Calculated properties

We ran hybrid DFT (HSE06) on YAg3P2S8 (space group C2/c) and found that its computed bandgap energy is 2.98 eV.

When Ba2C6CaN6O6 (space group R-3, No. 148) is calculated with hybrid DFT (HSE06), the computed bandgap energy is 6.03 eV.

We ran r²SCANh on GeMg2N4Si (space group Pmn2_1, No. 31) and found that its computed bandgap energy is 3.91 eV.

We ran hybrid DFT (HSE06) on Cd2HgO3 (space group R-3m, No. 166) and found that its computed bandgap energy is 1.31 eV.

We ran r²SCAN+rVV10 on K2O3Se (space group P-3, No. 147) and found that its computed bandgap energy is 4.72 eV.

When La2MgO6Sn (space group P2_1/c, No. 14) is calculated with an optimally tuned hybrid with spin-orbit coupling, the computed bandgap energy is 6.43 eV.

When AgSi15C16 (space group I-43m) is calculated with hybrid DFT (HSE06), the computed bandgap energy is 1.12 eV.

We ran hybrid DFT (HSE06) on AlCuHg2Te4 (space group Pmn2_1, No. 31) and found that its computed bandgap energy is 1.01 eV.

When As4Rb2Zn5 (space group Cmcm, No. 63) is calculated with hybrid DFT (HSE06), the computed bandgap energy is 1.05 eV.

We ran hybrid DFT (HSE06) on Y3AgN (space group Pnma) and found that its computed bandgap energy is 0.00 eV.

We ran hybrid DFT (HSE06) on Br3HgK (space group C2/c, No. 15) and found that its computed bandgap energy is 2.41 eV.

When inverse trirutile Cr2O6Te is calculated with hybrid DFT (HSE06), the computed bandgap energy is 3.46 eV.

When O16PtZn15 (space group Cm, No. 8) is calculated with hybrid DFT (HSE06), the computed bandgap energy is 2.05 eV.

We ran hybrid DFT (HSE06) on GeMgO6Te (space group P-31c, No. 163) and found that its computed bandgap energy is 4.76 eV.

We ran DD-RSH-CAM with spin-orbit coupling on NaRb2SbSe4 (space group I-42m, No. 121) and found that its computed bandgap energy is 3.28 eV.

We ran DFT (r2SCAN) on Hg11Cd12FeO24 (space group C2/m) and found that its computed bandgap energy is 0.38 eV.

When B2MgO6Sr2 (space group C2/m, No. 12) is calculated with hybrid DFT (HSE06), the computed bandgap energy is 6.52 eV. Experimentally, it has an optical gap of 7.21 eV (single crystal, UV cut-off edge in transmission).

We ran r²SCAN+rVV10 on GaSe5Y6 (space group C2/m, No. 12) and found that its computed bandgap energy is 0.00 eV.

We ran DD-r²SCANH with spin-orbit coupling on AgMg2GaS4 (space group Pmn21) and found that its computed bandgap energy is 4.22 eV.

When Y2Co5B4 (space group Fmmm) is calculated with DFT (r2SCAN), the computed bandgap energy is 0.00 eV.

We ran DFT (r2SCAN) on K2NaBP2 (space group C2/m) and found that its computed bandgap energy is 2.13 eV.

We ran hybrid DFT (HSE06) on C64O64Ru15Sn (space group C2/m, No. 12) and found that its computed bandgap energy is 0.67 eV.

We ran r²SCAN+rVV10 on Rb3InAs2 (space group Ibam) and found that its computed bandgap energy is 0.71 eV.

We ran hybrid DFT (HSE06) on Bi4O12Ti3 (space group Cc, No. 9) and found that its computed bandgap energy is 3.81 eV. Measurements on Bi4O12Ti3 (phase not stated) find a band gap of 3.1 eV.

When AuCsS3Sn (space group P4/mcc, No. 124) is calculated with hybrid DFT (HSE06), the computed bandgap energy is 2.96 eV.

We ran hybrid DFT (HSE06) on AgAlMg2Se4 (space group Pmn2_1, No. 31) and found that its computed bandgap energy is 3.00 eV.

When SrZnAsF (space group P4/nmm) is calculated with DD-RSH-CAM with spin-orbit coupling, the computed bandgap energy is 1.85 eV.

We ran hybrid DFT (HSE06) on Bi2CdO4 (space group I4_1/amd, No. 141) and found that its computed bandgap energy is 4.07 eV.

We ran DFT (r2SCAN) on IrSiV6 (space group F4_132, No. 210) and found that its computed bandgap energy is 0.00 eV.

We ran DFT-PBEsol on C40 Si2Ti (space group P6_222, No. 180) and found that its computed bandgap energy is 0.00 eV. Experimentally, Si2Ti (face-centred orthorhombic, Fddd) has a band gap of 0 eV (a metal, no gap).

We ran hybrid DFT (HSE06) on Ruddlesden-Popper Fe2O6Sr3 and found that its computed bandgap energy is 3.25 eV.

When O5SbTa (space group C2/c, No. 15) is calculated with hybrid DFT (HSE06), the computed bandgap energy is 4.40 eV.